ordered Sr0.5Ca0.5TcO3 (Pmn21) was studied in r2SCAN, where its mass density equals 5.80 g/cm³ and its atomisation energy per atom equals 5.76 eV per atom.

Within r2SCAN, YCoAl2 (Cmcm) is found to have a heat of formation of -0.49 eV per atom.

Within PBE, GdPt5 (F-43m) is found to have a mass density of 17.54 g/cm³, a ΔE vs. competing phases of 84 meV/atom, an atomisation energy per atom of 5.84 eV per atom and a D(EF) of 0.98 per eV per atom.

Within r2SCAN, ScBe2Si2 (I4/mmm) is found to have a V/N of 13.6 Å³ per atom.

Within PBE0, SrTaF7 (R3m) is found to have a calculated minimum vertical gap between the valence and conduction bands of 8.83 eV, a mass density of 4.19 g/cm³ and a ΔE vs. competing phases of 24 meV/atom.

Measurements on ZrAl2 (P63/mmc) find a formation enthalpy of -168.9 kJ/mol, or -0.5835 eV/atom (C14 Laves, MgZn2 type (hP12), 298 K, solution calorimetry in liquid Al). Within r2SCAN, hexagonal Laves phase ZrAl2 is found to have a heat of formation of -0.61 eV per atom.

Within PBE, Ca2Sc3Ge2Si2 (P21/c) is found to have a site magnetic moment (max.) of 0.16 Bohr magnetons, a magnetisation μ0M of 0.04 T, an absolute DOS spin polarization at EF of 8 % and a min(E_non-FM) − EFM of 7 meV per magnetic atom.

Cs3W2I9 (R3m) was studied in r2SCAN+rVV10, where its V/N equals 40.0 Å³ per atom.

SrZnGe (P-6m2) was studied in r2SCAN, where its mass density equals 5.07 g/cm³, its ΔE vs. competing phases equals 29 meV/atom, its atomisation energy per atom equals 2.98 eV per atom and its D(EF) equals 0.34 per eV per atom.

La2Pd2Cu15 (C2/m) was studied in r2SCAN, where its V/N equals 14.5 Å³ per atom.

When Sr2FeReO6 (double perovskite, I4/m) is measured, the saturation moment per atom is 0.27 μB. cubic Sr2FeReO6 was studied in r2SCAN+U, where its site magnetic moment (max.) equals 3.86 Bohr magnetons, its magnetisation μ0M equals 0.28 T, its absolute DOS spin polarization at EF equals 100 % and its min(E_non-FM) − EFM equals 32 meV per magnetic atom.

Within r2SCAN+U+rVV10, VTcBr6 (P-31m) is found to have a mass density of 4.64 g/cm³ and a ΔE vs. competing phases of -29 meV/atom.

Within HSE06, Li3CaAsTe (Pmc21) is found to have a calculated energy gap of 2.34 eV.

BaPb(CO3)2 (Pm) (gap: HSE06, wavelength: 589, thickness: 500) was studied in r2SCAN+rVV10 with independent particles and HSE06's gap, where its ε∞ (IPA) equals 3.37.

Th3P4-type Th3Sb4 was studied in HSE06, where its calculated energy gap equals 0.27 eV.

Within PBE, U3Bi2N2 (I4/mmm) is found to have a V/N of 21.8 Å³ per atom.

Within r2SCAN+U, RbCoO2 (Pnma) is found to have a V/N of 16.9 Å³ per atom.

Th2Ni3P4 (P-4m2) was studied in r2SCAN, where its heat of formation equals -1.11 eV per atom.

Within r2SCAN, Ti6SiSb (Pm-3) is found to have a site magnetic moment (max.) of 0.64 Bohr magnetons, a magnetisation μ0M of 0.51 T, an absolute DOS spin polarization at EF of 17 % and a min(E_non-FM) − EFM of 3 meV per magnetic atom.

Within PBE, LuAlB2O6 (C2/c) is found to have a heat of formation of -2.84 eV per atom.

Li2MnCl5 (C2/m) was studied in r2SCAN+U+rVV10, where its V/N equals 20.4 Å³ per atom.

Mn2BeSi3 (I41md) was studied in r2SCAN, where its compression modulus equals 221 GPa.

FeF3 (Im-3) was studied in PBE+U, where its calculated energy gap equals 3.46 eV.

Within a fit to the RPA's screening (on r2SCAN's bands), alpha-GaGeTe is found to have a screening wavenumber of 1.16 Å⁻¹.

KYCo2O5 (P4/mmm) was studied in r2SCAN+U+rVV10, where its calculated minimum vertical gap between the valence and conduction bands equals 0.85 eV.

Within r2SCAN, LiMnF3 (R3) is found to have a mass density of 3.52 g/cm³, a ΔE vs. competing phases of 40 meV/atom and an atomisation energy per atom of 4.45 eV per atom.

Within r2SCAN+U, LiFeF6 (P42nm) is found to have a mass density of 3.20 g/cm³ and a ΔE vs. competing phases of 9 meV/atom.

KNbSe2 (P63/mmc) was studied in r2SCAN+rVV10, where its mass density equals 5.32 g/cm³, its ΔE vs. competing phases equals 6 meV/atom and its atomisation energy per atom equals 4.46 eV per atom.

Within r2SCAN, CsSrCl3 (Im-3) is found to have a V/N of 36.0 Å³ per atom.

Within r2SCAN, ScCo3C (P63/mmc) is found to have a V/N of 11.2 Å³ per atom.

Within r2SCAN, Al3O3N (Ima2) is found to have a V/N of 9.1 Å³ per atom.

Ag5Cu3S4 (C2/m) was studied in r2SCANh, where its magnetic moment per atom equals 0.00 μB per atom.